{"compound": "Ca2Al3Ga5", "space_group": "Amm2", "system": "+3% biaxial strain in the (010) plane", "method": "r2SCAN", "volume [Å3/atom]": 21.2}
{"compound": "monoclinic BaBiO3", "space_group": "C2/m", "system": "+4.5% uniaxial strain along [001]", "method": "r2SCAN", "strain-induced change in total energy [meV atom⁻¹]": 15.82, "uniaxial stress (tension positive) [GPa]": 7.050}
{"compound": "BaAl4Se7", "space_group": "C2/c", "method": "PBEsol", "volume [Å3/atom]": 28.4, "experiment": "BaAl4Se7 (Pc): volume = 25.32 Å³/atom (93 K, diffraction)"}
{"compound": "C10H10FeN4O10", "space_group": "P-1", "system": "pressure: 1.5 GPa", "method": "r²SCAN+rVV10", "largest local magnetic moment (spin contribution) [Bohr magnetons]": 3.558}